Calculated properties

| compound | space group | system | experimental value | method | remark | result |
|---|---|---|---|---|---|---|
| La3MgIn | Cmcm | - | - | DFT (r2SCAN) | - | field gradient Vzz (Mg) -0.27 ×10²¹ V/m²; field gradient's asymmetry (Mg) 0.18; quadrupole coupling size (Mg) 1.30 MHz; highest NQR line (Mg) 0.387 MHz; field gradient Vzz (In) -1.54 ×10²¹ V/m²; field gradient's asymmetry (In) 0.55 |
| strontium yttrium oxide | Pnma | valence-band holes | - | r2SCAN+SOC | - | highest power factor over relaxation time (900 K) 19 ×10¹⁰ W/(m K² s) |
| P6/mmm NdGa2(0001) on F-43m BP(111)B | - | - | - | r2SCAN+rVV10 | this method failed a lab check: work of separation | work of separation 2.73 J/m² |
| Ba₄Nb₃O₁₀ | I4/mmm | - | - | DFT (r2SCAN) | - | absorption of a small sphere in water (400 to 700 nm) 4.9 μm²/μm³; absorption of a small sphere in water (700 to 1350 nm) 44 μm²/μm³ |
| AuMg₂Pt | P4/mmm | 197Au Mössbauer spectrum | - | DFT (r2SCAN) | - | quadrupole splitting (Au) 0.54 mm/s; field gradient Vzz (Au) 5.07 ×10²¹ V/m²; field gradient's asymmetry (Au) 0.27 |
| Co5GaAl2B2 | P4/mbm | neutral Al vacancy, Al-rich | - | DFT (r2SCAN) | ends as Ga on Al's site beside a vacancy of Ga | defect formation energy 3.0 eV |
| AuPt₉V₂ | P4/mmm | - | - | DFT (r2SCAN) | - | quadrupole coupling size (Au) 81.8 MHz; highest NQR line (Au) 40.9 MHz |
| ordered GeTe₀.₅Se₀.₅ | R3̄m | free carriers (electrons) | - | HSE06+SOC | - | highest power factor over relaxation time (300 K) 100 ×10¹⁰ W/(m K² s); highest power factor over relaxation time (600 K) 320 ×10¹⁰ W/(m K² s); highest power factor over relaxation time (900 K) 540 ×10¹⁰ W/(m K² s) |
| AgAu₂Cu₂Pd₂ | C2/m | 197Au Mössbauer spectrum | - | DFT (r2SCAN) | - | quadrupole splitting (Au) -0.62 mm/s; field gradient Vzz (Au) -5.76 ×10²¹ V/m²; field gradient's asymmetry (Au) 0.24 |
| GaMnNbRh | F4̄3m | - | - | r2SCAN+SOC | - | magnetic anisotropy constant -0.19 MJ/m³; magnetic anisotropy energy -0.071 meV per magnetic atom |
| InSe₄Sn₂ | I4̄2d | - | - | r2SCAN+rVV10 | - | rms displacement at 298 K (In, c) 0.185 Å; rms displacement at 298 K (In, perpendicular to c) 0.122 Å; rms displacement at 298 K (Sn, c) 0.134 Å; rms displacement at 298 K (Sn, perpendicular to c) 0.124 Å; rms displacement at 298 K (Se, c) 0.136 Å; rms displacement at 298 K (Se, perpendicular to c) 0.123 Å |
| Ir₂NiRh₂ | Immm | - | - | r2SCAN+SOC | - | orbital moments (spins along c, Ni) 0.009 μB; orbital moments (spins along c, Rh) 0.005 μB; orbital moments (spins along c, Ir) 0.005 μB; orbital moments (spins along b, Ni) 0.023 μB; orbital moments (spins along b, Rh) 0.005 μB; orbital moments (spins along b, Ir) 0.012 μB |
| tetragonal Zr₃GeO₈(001)/hexagonal CdS(112̄0) | - | - | - | r2SCAN+rVV10 | - | interface dipole 0.14 eV |
| CrMoNiRh | Pmmm | - | - | r2SCAN+SOC | - | orbital moments (spins along b, Mo) -0.003 μB; orbital moments (spins along b, Cr) 0.001 μB; orbital moments (spins along a, Mo) -0.010 μB; orbital moments (spins along a, Cr) -0.009 μB |
| pyrite-type iron diselenide | - | - | - | HSE06+SOC | - | undoped Seebeck coefficient (900 K) -726 μV/K |
| Al₂Cu₂S₃Te | C2 | - | - | DFT (r2SCAN) | signs depend on the cell's orientation | Pockels coefficient (r32) 0.25 pm/V; Pockels coefficient (r12) 0.11 pm/V |
| Bi₂BrO₄Y | P4/mmm | - | - | DFT (r2SCAN) | - | hole polaron mass 1.8 m_e |
| AsCr₃Cu₂S₈ | R3̄m | - | - | r2SCAN+SOC | - | orbital moments (spins along c, Cr) -0.016 μB; orbital moments (spins along a, Cr) -0.017 μB |
| BaP₈ | P1̄ | free carriers (electrons) | - | r2SCAN+SOC | The undoped crystal's own electrons and holes change the coefficient by 10 μV/K or more up to 10¹⁸ per cm³ at 900 K, and the second set's often at heavier doping and lower temperature too. Those values hang on the gap, and on giving electrons and holes the same relaxation time. r2SCAN usually makes a gap too narrow. HSE06 gives these bands a gap of 1.44 eV | Seebeck coefficient at 300 K (doping 1e+21 per cm³) -39 μV/K |
| Au2Ga3Al | P-4m2 | - | - | DFT (r2SCAN) | - | field gradient Vzz (Au) -1.48 ×10²¹ V/m²; field gradient's asymmetry (Au) 0.30; quadrupole coupling size (Au) 19.6 MHz; highest NQR line (Au) 9.93 MHz |
| gamma-tantalum oxynitride | - | point defect Oᵢ | - | r2SCAN with HSE06 band edges | - | transition level above valence band (+2/0) 1.56 eV; transition level below conduction band (+2/0) 1.81 eV; transition level above valence band (0/-2) 3.02 eV; transition level below conduction band (0/-2) 0.36 eV |
| Co₃Ir₂ | R3̄m | 193Ir Mössbauer spectrum | - | DFT (r2SCAN) | - | quadrupole splitting (Ir) 0.79 mm/s; field gradient Vzz (Ir) 5.10 ×10²¹ V/m²; field gradient's asymmetry (Ir) 0.00 |
| TlHgIrCl6 | P312 | - | - | r2SCAN+rVV10 | - | field gradient Vzz (Ir) -0.27 ×10²¹ V/m²; field gradient's asymmetry (Ir) 0.00; quadrupole coupling size (Ir) 5.37 MHz; highest NQR line (Ir) 2.69 MHz |
| double perovskite Ca₂FeMoO₆ | - | - | saturation moment per atom 0.37 μB (monoclinic double perovskite, ceramic, SQUID magnetometry) | r2SCAN+U | - | magnetisation 0.40 T |
| AuSn₂Zr | P4/nmm | - | - | DFT (r2SCAN) | - | field gradient Vzz (Au) -2.27 ×10²¹ V/m²; field gradient's asymmetry (Au) 0.00 |
| Au₂Cs₄HRb | C2/m | - | - | DFT (r2SCAN) | - | field gradient Vzz (Au) -5.08 ×10²¹ V/m²; field gradient's asymmetry (Au) 0.11 |
| cadmium hexacyanoosmate(II) | P3̄1m | at 300 K | - | DFT (r2SCAN) | - | median free path (heat carriers) 35 nm; median speed (heat carriers) 2.0 km/s; median lifetime (heat carriers) 16 ps |
| copper(I) phosphate | P3̄m1 | Cu vacancy (V_Cu) diffusion, ion charge: 1, path: the easiest | - | r2SCAN on a learned potential's paths | - | migration barrier 0.29 eV |
| CrNa₂Se₄Zr | P2/m | - | - | r2SCAN+SOC | - | magnetic anisotropy constant 0.041 MJ/m³; magnetic anisotropy energy 0.046 meV per magnetic atom; magnetic anisotropy field 0.41 T; magnetic hardness parameter 0.89; bound on the energy product 13 kJ/m³ |
| K₃O₈TcY₃ | R3̄m | - | - | r2SCAN shifted to the HSE06 gap | - | onset of direct absorption at 10 per μm 5.44 eV |
| ZrCuAu | P-6m2 | 197Au Mössbauer spectrum | - | DFT (r2SCAN) | - | quadrupole splitting (Au) 2.71 mm/s; field gradient Vzz (Au) 25.5 ×10²¹ V/m²; field gradient's asymmetry (Au) 0.00 |
| Tl2Hg2NiCl8 | C2/m | - | - | r2SCAN+U+rVV10 | - | nearest neighbours (Hg–Cl) 2.32 Å; nearest neighbours (Ni–Cl) 2.34 Å; nearest neighbours (Tl–Cl) 3.08 Å |